DFT results

Crystal, Space group, System, experiment, Functional, Remark, Result
Ca3Mg6Ge2Si3, P63/m, (10-12) facet, -, r²SCAN, -, surface energy σ 1.0 J m-2
LaRu3IrSb12, R-3, -, -, r²SCAN, -, E_form -0.5 eV per atom
Li2CaO, P3m1, (0001) facet, -, r²SCAN, -, surface energy σ 0.2 J m-2
YGaH2, Cmcm, -, -, G₀W₀@r²SCAN, -, τe at 2 eV (G₀W₀) 18.1 fs; G0W0 electron inelastic mean free path at 2 eV 10.2 nm; G0W0 electron inelastic mean free path at 5 eV 1.4 nm; τh at 2 eV (G₀W₀) 11.1 fs; inelastic scattering length of holes at 2 eV in the G0W0 approximation 5.6 nm
Sr3Ca6Sn2GeS12, Pmm2, -, -, "HSE06, with r²SCAN's spin-orbit correction", -, calculated photodiode band gap 1.05 eV
Tl3NbS4, I-43m, -, optical gap = 2.5 eV (optical transmittance edge), HSE, -, calculated energy gap 3.1 eV
CoPt, I41/amd, -, CoPt (P4/mmm): formation enthalpy = -25 kJ/mol (thermochemical compilation), r²SCAN, -, E_form -0.1 eV per atom
ordered Hf0.5Ti0.5O2, Pca21, -, "Hf0.5Ti0.5O2 (columbite-type (alpha-PbO2), disordered cations, Pbcn): bulk modulus = 147 GPa (ceramic, 300 K, high-pressure x-ray diffraction)", r²SCAN, -, bulk modulus B 156 GPa
Y2IrO6, P21/c, -, -, r²SCAN, -, E_form -2.5 eV per atom
Rh4Si3As, Cmc21, -, -, r²SCAN, -, atomic volume 14 Å³ per atom
VB2O5, C2, -, -, r²SCAN+U, -, net spin moment 0.0 μ_B/atom
Co4GeB, Pnma, -, -, r²SCAN, the magnetic order is undecided, net spin moment 0.0 μ_B/atom
HfNb2Cu, C2/m, spin-orbit: if heavy, -, "derived from Eliashberg theory (on r²SCAN's linear response, with PBEsol's spin-orbit correction)", -, Bc(0 K) 229 mT
Cs2BaCdBiAs, Pmc21, -, -, HSE06 with spin-orbit coupling, -, direct–fundamental bandgap difference ΔEg in HSE06 with SOC 0.00 eV
zinc metagermanate, Pnma, -, -, HSE, -, calculated energy gap 4.0 eV
Ag2AuIrS4, Pbam, -, -, r²SCAN, -, bulk modulus B 72 GPa
K5Ni2O4F, I4/mmm, -, -, r²SCAN+U, -, "site magnetic moment (max.) 1.36 μB; volume magnetization μ0M 0.00 T; lowest energy among non-FM spin configurations, referenced to FM -6 meV per magnetic atom"
VReS4, Pmma, -, -, r²SCAN+rVV10, -, ρ 5.85 g/cc; cohesive energy 5.07 eV per atom
YBiCl6, R3, -, -, r²SCAN, -, shear modulus 4 GPa; Young's modulus E 10 GPa
PON, I-43m, -, -, r²SCAN, -, atomic volume 18 Å³ per atom
Dy3LuO6, Ia-3, -, -, r²SCAN, -, ρ 8.61 g/cc; decomposition energy (negative if stable) 2 meV atom⁻¹
RbNaHgSnTe4, I-4, -, -, r²SCAN, -, high-frequency dielectric constant ε∞ (r2SCAN) 6.69
tetragonal rutile stannic oxide, -, -, -, "PBEsol, with the gap widened to HSE06's", -, electronic part of the relative permittivity after widening the bandgap to that of HSE06 4.0; static dielectric constant with the band gap corrected to the HSE06 value 11.9
KGe2VO6, Cmc21, temperature: 300, -, "Boltzmann equation in PET-OMat, on a structure that the potential relaxed and DFT didn't", -, "mean phonon thermal conductivity κph at 300 K from the Peierls-Boltzmann equation with a learned interatomic potential 4.90 W/(m·K); BTE-calculated κ_latt in the direction of easiest heat flow at 300 K (ML interatomic potential) 7.55 W/(m·K); min. principal κL (300 K, BTE, MLIP) 0.57 W/(m·K); κL,max/κL,min at 300 K (MLIP, BTE) 13.21; average lattice thermal conductivity without isotope scattering at 300 K from the Boltzmann transport equation with a machine-learned interatomic potential 4.96 W/(m·K); mean relative phonon linewidth at 300 K (BTE, machine-learning potential) 2.63 %"